DFT results

smithsonite (ZnCO3) [R-3c]; vdW-DF3-opt2; formation energy per atom -1.56 eV per atom; vs measured: formation enthalpy = -194.2 kcal/mol (298 K)
elpasolite cesium sodium bismuth chloride; r2SCAN-L; formation energy per atom -1.83 eV per atom
wurtzite copper hydride; r2SCAN+D3; average volume per atom 7.7 Å3/atom; vs measured: volume = 8.36 Å³/atom (diffraction)
tetragonal Zr-Au compound ZrAu2 [I4/mmm, tetragonal]; RPBE; lattice constant a 3.624 angstrom; c 8.913 angstrom; vs measured: a = 3.53 Å (MoSi2 type)
L12 Rh3Sc; AM05; formation energy per atom -0.57 eV per atom; vs measured: formation enthalpy = -207 kJ/mol (give or take 0.015, by direct synthesis calorimetry)
cubic niobium [Im-3m, cubic]; revTPSS; polycrystalline shear modulus G 33.7 GPa; isotropic modulus of elasticity E 95.3 GPa; ν (polycrystalline) 0.412; C11 258 GPa; C12 143 GPa; C13 143 GPa; vs measured: shear modulus = 38 GPa (annealed), Young's modulus = 104.9 GPa (bcc, polycrystal, 298 K), Poisson's ratio = 0.397 (bcc, 298 K), C11 = 246.5 GPa (bcc), C12 = 129 GPa (bcc)
ScCu2 [I4/mmm]; RPBE; lattice constant a 3.348 angstrom; c 8.472 angstrom
zinc-blende gallium antimonide; AM05; K0 50 GPa; vs measured: bulk modulus = 56 GPa (polycrystal, 298 K)
orthorhombic cesium tetrachloromercurate [Pnma, orthorhombic]; MS2 (remark: from a calculation that gave no moduli); C11 29.0 GPa; C12 7.2 GPa; C13 6.3 GPa; C33 10.9 GPa; C44 -1.4 GPa; C66 2.4 GPa
tetragonal scheelite bismuth vanadate; BLYP; theoretical minimum direct band gap 2.30 eV
cubic calcium hexaboride [Pm-3m, cubic]; optB86b-vdW; lattice constant a 4.137 angstrom; vs measured: a = 4.144 Å (CaB6 type)
rock-salt tin telluride; r2SCAN0; formation energy per atom -0.23 eV per atom; vs measured: formation enthalpy = -61.1 kJ/mol (cubic)
LiNO3 [R-3c]; PET-OMATPES (a learned potential that was trained on r2SCAN), at its own relaxed structure and not DFT's; average volume per atom 9.3 Å3/atom
AlOCl [Pmmn]; r2SCAN+rVV10; lattice constant a 3.142 angstrom; b lattice parameter 3.612 angstrom; c 7.787 angstrom; vs measured: a = 3.61, b = 3.62, c = 7.67 Å (diffraction, on the paper's own axes)
orthorhombic indium(I) bromide [Cmcm, orthorhombic]; PET-OMATPES (a learned potential that was trained on r2SCAN), at its own relaxed structure and not DFT's; average volume per atom 32.8 Å3/atom; vs measured: volume = 32.67 Å³/atom (diffraction)
tetragonal sodium aluminum germanide (NaAlGe) [P4/nmm, tetragonal]; HSE06; average volume per atom 21.3 Å3/atom; vs measured: volume = 21.46 Å³/atom (diffraction)
K2NiF4-type strontium orthotitanate; r2SCANh (remark: the highest polar mode's); transverse optical phonon frequency at the Γ point 552 1/cm
hexagonal Laves phase Al2Hf; optB88-vdW; lattice constant a 5.240 angstrom; c 8.691 angstrom; vs measured: a = 5.23, c = 8.651 Å (Zn2Mg type)
orthorhombic gadolinium scandium sulfide (GdScS3) [Pnma, orthorhombic]; r2SCAN; lattice constant a 7.066 angstrom; b lattice parameter 9.537 angstrom; c 6.427 angstrom; vs measured: a = 7.036, b = 9.457, c = 6.383 Å (diffraction, on the paper's own axes)
1T-vanadium diselenide; rVV10; total magnetic moment per atom 0.26 μB per atom
orthorhombic cesium copper iodide (CsCu2I3) [Cmcm, orthorhombic]; vdW-DF3-opt2; average volume per atom 33.8 Å3/atom; vs measured: volume = 34.94 Å³/atom (diffraction)
dolomite calcium magnesium carbonate; revPBE (remark: of the electrons alone, at long wavelengths); index of refraction 1.64; birefringence δ 0.186; vs measured: refractive index = 1.622 (dolomite, single crystal, at 589 nm, mean of principal indices), size of the birefringence = 0.185 (dolomite, at 589 nm)
rutile magnesium fluoride; PBE0; average volume per atom 11.0 Å3/atom; vs measured: volume = 10.87 Å³/atom (diffraction)
celestine (SrSO4) [Pnma]; revPBE; formation energy per atom -2.03 eV per atom; vs measured: formation enthalpy = -1450 kJ/mol (at 298 K)
scandium aluminate perovskite [Pnma, orthorhombic]; optB88-vdW; theoretical Eg 4.63 eV
tetragonal strontium gold silicide (SrAuSi3) [I4mm, tetragonal]; revTPSS; average volume per atom 19.1 Å3/atom
cubic potassium hydride [Fm-3m, cubic]; optB88-vdW; formation energy per atom -0.34 eV per atom; vs measured: formation enthalpy = -57.9 kJ/mol (NaCl type, 298 K)
rock-salt CaTe [Fm-3m]; PBEsol; average volume per atom 31.2 Å3/atom; vs measured: volume = 31.93 Å³/atom (diffraction)
monoclinic niobium triselenide [P2_1/m, monoclinic]; r2SCAN+D3; C33 94.6 GPa; C44 33.8 GPa; C66 19.3 GPa
hexagonal Ti-Mn compound TiMn2 [P6_3/mmc, hexagonal]; PBE+D3; average volume per atom 12.3 Å3/atom; vs measured: volume = 13.27 Å³/atom (diffraction)
L12 Pd3Y [Pm-3m, cubic]; BLYP; formation energy per atom -0.92 eV per atom; vs measured: formation enthalpy = -316 kJ/mol (give or take 0.067, by direct synthesis calorimetry)
Bi12GeO20 [I23], on the r2SCAN structure; B3LYP; theoretical minimum direct band gap 4.41 eV